[PET-OMAD-S (machine-learned potential)] hexagonal HfVN2 in P-6m2, hexagonal: minimum optical phonon frequency ω_min at the Γ point (imaginary modes negative) = 168.8 cm^-1
[PBE] PtCuAl in F-43m: minimum optical phonon frequency ω_min at the Γ point (imaginary modes negative) = 158.5 cm^-1
[PET-MAD-S 1.6 (machine-learned potential)] trigonal In2BNAs2 in P3m1, trigonal: minimum optical phonon frequency ω_min at the Γ point (imaginary modes negative) = 37.81 cm^-1
[PET-OMat-S (machine-learned potential)] rhombohedral CrIr3Si4 in R3, rhombohedral: minimum optical phonon frequency ω_min at the Γ point (imaginary modes negative) = 83.57 cm^-1
[SevenNet-0 (machine-learned potential)] orthorhombic BaAl2ZrO6 in Imm2, orthorhombic: minimum optical phonon frequency ω_min at the Γ point (imaginary modes negative) = -192.0 cm^-1
[PBEsol] rhombohedral ordered Ga0.5Al0.5N in R-3m, rhombohedral, external pressure of 3 GPa: minimum optical phonon frequency ω_min at the Γ point (imaginary modes negative) = 202.0 cm^-1, mean electronic dielectric constant ε_∞ = 6.245, direction-averaged n(0) = 2.499, birefringence (n_e − n_o) = 0.012 [experiment: Ga0.5Al0.5N (alloy, P63mc): electronic permittivity = 4.4 (film, in the basal plane, infrared ellipsometry)]
[PBEsol] tetragonal BiCuSeO in P4/nmm, tetragonal, external pressure of 10 GPa: minimum optical phonon frequency ω_min at the Γ point (imaginary modes negative) = 70.30 cm^-1
[LDA] zincblende Si0.5Ge0.5 in F-43m, cubic, -1% (001) biaxial strain: minimum optical phonon frequency ω_min at the Γ point (imaginary modes negative) = 416.1 cm^-1
[PET-MAD-S 1.6 (machine-learned potential)] tetragonal Pb2Cd2Se2TeS in P4/mmm, tetragonal: minimum optical phonon frequency ω_min at the Γ point (imaginary modes negative) = -41.48 cm^-1
[r2SCAN] half-Heusler TaFeSb in F-43m: minimum optical phonon frequency ω_min at the Γ point (imaginary modes negative) = 181.7 cm^-1
[PBE] monoclinic LiPSe2 in C2/m, monoclinic: minimum optical phonon frequency ω_min at the Γ point (imaginary modes negative) = 49.47 cm^-1
[MACE-MPA-0 (machine-learned potential)] ZrSe in P63/mmc, on the lattice of ZrTe: minimum optical phonon frequency ω_min at the Γ point (imaginary modes negative) = 85.23 cm^-1
[PET-OMat-S (machine-learned potential)] WNb3 in P4/mmm, +1.6% biaxial strain in the (100) plane, other dimensions held: minimum optical phonon frequency ω_min at the Γ point (imaginary modes negative) = 124.0 cm^-1
[PET-OMat-S (machine-learned potential)] monoclinic AlBi2FeO6 in C2/m, monoclinic: minimum optical phonon frequency ω_min at the Γ point (imaginary modes negative) = -188.7 cm^-1
[MACE-MPA-0 (machine-learned potential)] orthorhombic PbZn4Se5 in Imm2, orthorhombic: minimum optical phonon frequency ω_min at the Γ point (imaginary modes negative) = 19.27 cm^-1
[LDA] NiAs-type MnSe, (0001) in-plane biaxial strain of +2%, no out-of-plane cell relaxation: minimum optical phonon frequency ω_min at the Γ point (imaginary modes negative) = 95.50 cm^-1